compound	space group	system	method	remark	result	measured
Mg2SeS	P4/nmm	(2+2) SL	DFT-PBEsol	-	κ_l,avg (300 K) 7.832 W/mK; lattice thermal conductivity κ_⊥ (normal to c) at room temperature 8.576 W/mK; c-axis lattice thermal conductivity at room temperature 6.345 W/mK; isotropic average of the lattice thermal conductivity tensor at room temperature in the absence of isotopic disorder 8.020 W/mK	-
Ca5Mg3Si4	P-43m	-	DFT-r2SCAN	-	κ_l,avg (300 K) 3.616 W/mK; isotropic average of the lattice thermal conductivity tensor at room temperature in the absence of isotopic disorder 3.651 W/mK	-
HfZrO4	C2/m	-	DFT-PBEsol	doubtful: two programs disagree under PBEsol	κ_l,avg (300 K) 9.718 W/mK; isotropic average of the lattice thermal conductivity tensor at room temperature in the absence of isotopic disorder 9.762 W/mK	-
Mg3Zn2O5	Immm	at p = 2 GPa	DFT-r2SCAN	-	κ_l,avg (300 K) 15.15 W/mK; isotropic average of the lattice thermal conductivity tensor at room temperature in the absence of isotopic disorder 15.48 W/mK	-
MgCd2HgS4	I-42m	-	DFT-PBEsol	doubtful: two programs disagree under PBEsol	κ_l,avg (300 K) 3.027 W/mK; c-axis lattice thermal conductivity at room temperature 2.559 W/mK; isotropic average of the lattice thermal conductivity tensor at room temperature in the absence of isotopic disorder 3.066 W/mK	-
TiSiO4	Cmmm	at p = 15 GPa	PET-OMAD-S (machine-learned potential)	-	κ_l,avg (300 K) 40.16 W/mK; isotropic average of the lattice thermal conductivity tensor at room temperature in the absence of isotopic disorder 40.71 W/mK	-
Al3P2Sb	P-4m2	-	PET-MAD-S 1.6 (machine-learned potential)	-	κ_l,avg (300 K) 26.44 W/mK; lattice thermal conductivity κ_⊥ (normal to c) at room temperature 32.75 W/mK; c-axis lattice thermal conductivity at room temperature 13.82 W/mK; isotropic average of the lattice thermal conductivity tensor at room temperature in the absence of isotopic disorder 26.69 W/mK	-
ZrTiSi2O8	C222	-	PET-MAD-S 1.6 (machine-learned potential)	-	κ_l,avg (300 K) 3.465 W/mK; isotropic average of the lattice thermal conductivity tensor at room temperature in the absence of isotopic disorder 3.471 W/mK	-
In2ScGaN4	R3m	-	PET-OMAD-S+D3(BJ) (machine-learned potential)	-	κ_l,avg (300 K) 5.916 W/mK; lattice thermal conductivity κ_⊥ (normal to c) at room temperature 6.246 W/mK; isotropic average of the lattice thermal conductivity tensor at room temperature in the absence of isotopic disorder 5.926 W/mK	-
KNaMg2P2	P4mm	-	DFT-r2SCAN	-	κ_l,avg (300 K) 1.797 W/mK; lattice thermal conductivity κ_⊥ (normal to c) at room temperature 2.301 W/mK; c-axis lattice thermal conductivity at room temperature 0.787 W/mK; isotropic average of the lattice thermal conductivity tensor at room temperature in the absence of isotopic disorder 1.818 W/mK	-
In4Bi3Sb	P-43m	-	PET-OMat-S (machine-learned potential)	metallic, and in good metals electrons carry most of the heat; the lattice part leaves out scattering by electrons, so may be too high	κ_l,avg (300 K) 2.894 W/mK; isotropic average of the lattice thermal conductivity tensor at room temperature in the absence of isotopic disorder 2.895 W/mK	-
In3Al2Sb5	R3m	-	PET-OMat-S (machine-learned potential)	-	κ_l,avg (300 K) 8.712 W/mK; lattice thermal conductivity κ_⊥ (normal to c) at room temperature 10.26 W/mK; c-axis lattice thermal conductivity at room temperature 5.625 W/mK; isotropic average of the lattice thermal conductivity tensor at room temperature in the absence of isotopic disorder 8.785 W/mK	-
NaCl-type BaTe	-	under biaxial strain of +0.75% in the (001) plane	PET-MAD-S 1.6+D3(BJ) (machine-learned potential)	-	κ_l,avg (300 K) 8.127 W/mK; lattice thermal conductivity κ_⊥ (normal to c) at room temperature 7.763 W/mK; c-axis lattice thermal conductivity at room temperature 8.854 W/mK; isotropic average of the lattice thermal conductivity tensor at room temperature in the absence of isotopic disorder 8.353 W/mK	-
GaS	R-3m	uniaxial strain ε = -1.5% along [0001]	PET-OMat-S+D3(BJ) (machine-learned potential)	-	κ_l,avg (300 K) 18.86 W/mK; lattice thermal conductivity κ_⊥ (normal to c) at room temperature 26.33 W/mK; c-axis lattice thermal conductivity at room temperature 3.910 W/mK; isotropic average of the lattice thermal conductivity tensor at room temperature in the absence of isotopic disorder 19.70 W/mK	unstrained GaS (P63/mmc): thermal conductivity = 10 W/(m K) (single crystal, in the basal plane, 295 K, steady-state heat flow)
TiPtSi	F-43m	at p = 4 GPa	PET-OMAD-S (machine-learned potential)	-	κ_l,avg (300 K) 33.20 W/mK; isotropic average of the lattice thermal conductivity tensor at room temperature in the absence of isotopic disorder 34.94 W/mK	-
spinel Sc2MgSe4	Fd-3m	-	PET-MAD-S 1.6 (machine-learned potential)	-	κ_l,avg (300 K) 7.835 W/mK; isotropic average of the lattice thermal conductivity tensor at room temperature in the absence of isotopic disorder 8.057 W/mK	-
MgZnSe2	P-4m2	+2.25% shear strain between [100] and [001]	DFT-r2SCAN	-	κ_l,avg (300 K) 14.53 W/mK; lattice thermal conductivity κ_⊥ (normal to c) at room temperature 15.29 W/mK; c-axis lattice thermal conductivity at room temperature 13.01 W/mK; isotropic average of the lattice thermal conductivity tensor at room temperature in the absence of isotopic disorder 15.49 W/mK	-
InP	-	-	DFT-r2SCAN	-	κ_l,avg (300 K) 76.71 W/mK; isotropic average of the lattice thermal conductivity tensor at room temperature in the absence of isotopic disorder 77.55 W/mK	thermal conductivity = 70 W/(m K) (zincblende, 298 K)
GaAl3N4	R3m	at p = 8 GPa	PET-OMAD-S (machine-learned potential)	-	κ_l,avg (300 K) 149.2 W/mK; lattice thermal conductivity κ_⊥ (normal to c) at room temperature 190.1 W/mK; isotropic average of the lattice thermal conductivity tensor at room temperature in the absence of isotopic disorder 156.1 W/mK	-
MgS	P42/mnm	+1% biaxial strain in the (110) plane	PET-MAD-S 1.6+D3(BJ) (machine-learned potential)	-	κ_l,avg (300 K) 19.32 W/mK; lattice thermal conductivity κ_⊥ (normal to c) at room temperature 17.09 W/mK; c-axis lattice thermal conductivity at room temperature 23.78 W/mK; isotropic average of the lattice thermal conductivity tensor at room temperature in the absence of isotopic disorder 19.96 W/mK	-
Cu2HgSnTe4	I-42m	-	DFT-r2SCAN	doubtful	κ_l,avg (300 K) 2.487 W/mK; lattice thermal conductivity κ_⊥ (normal to c) at room temperature 2.681 W/mK; isotropic average of the lattice thermal conductivity tensor at room temperature in the absence of isotopic disorder 2.508 W/mK	thermal conductivity = 1.1 W/(m K) (295 K, less the electrons' part, lattice part)
wurtzite MgTe	P6_3mc	under +4.5% shear between [11-20] and [0001]	PET-OMat-S (machine-learned potential)	-	κ_l,avg (300 K) 11.11 W/mK; lattice thermal conductivity κ_⊥ (normal to c) at room temperature 10.71 W/mK; c-axis lattice thermal conductivity at room temperature 11.92 W/mK; isotropic average of the lattice thermal conductivity tensor at room temperature in the absence of isotopic disorder 11.55 W/mK	-
MgBr2	P6_3mc	-	PET-OMAD-S+D3(BJ) (machine-learned potential)	-	κ_l,avg (300 K) 4.601 W/mK; lattice thermal conductivity κ_⊥ (normal to c) at room temperature 6.401 W/mK; c-axis lattice thermal conductivity at room temperature 0.999 W/mK; isotropic average of the lattice thermal conductivity tensor at room temperature in the absence of isotopic disorder 4.668 W/mK	-
zinc-blende ZnS	-	-	DFT-PBEsol	-	κ_l,avg (300 K) 41.30 W/mK; isotropic average of the lattice thermal conductivity tensor at room temperature in the absence of isotopic disorder 47.99 W/mK	thermal conductivity = 27 W/(m K) (300 K)